Simulation summary

At the Hartree-Fock level, BaAg₂S₂ [I4₁/amd] shows a volume of 31.4 Å³ per atom. In the lab, BaAg2S2 (P-3m1) shows a volume of 23.97 Å³/atom (diffraction).

At the DFT-HSE06 level, BaPdInSn [R3m] (remark: doubtful: it includes the strain energy of another functional's geometry) shows an energy of formation of -0.70 eV per atom.

According to GLLB-SC, HfSi₃C₄ [P4̄m2] has a mean electron mass of 0.38 electron masses.

According to PET-MAD-S 1.6 (machine-learned potential), CdTl₄Sb₄Te [R3m] has a bulk modulus of 40 GPa.

According to DFT-PBEsol, Y₂Ni₄Si₂AsP [Amm2] has a volume of 14.5 Å³ per atom.

According to GW (G0W0 from r²SCAN), 3R-MoTe₂ has a computed band gap of 1.07 eV. Measurements on MoTe2 (2H, P63/mmc) find a band gap of 1.0 eV.

At the optB88-vdW level, Pt₅Ag₃ [R3̄m] shows a density of states within about 0.2 eV of the Fermi level of 0.731 states/eV per atom.

According to SevenNet-0 (machine-learned potential), LaNiO₂ [P4/mmm] (-2% biaxial strain in the (100) plane) has a volume of 13.1 Å³ per atom.